Calculated properties

At the r2SCAN meta-GGA level, WMoGeSi₃ (010) (Amm2) (4.6 Å slab) shows a density of states within about 0.2 eV of the Fermi energy of 0.559 states/eV per atom.

At the DFT-LDA level, the (11-20) surface of wurtzite ZnTe (P63mc) (6.4 Å film) shows a calculated Eg (direct) of 2.216 eV. When ZnTe (P63mc) is measured, the optical gap is 3.13 eV (nanostructure, 1.5 nm, (11-20) face, UV-Vis absorption).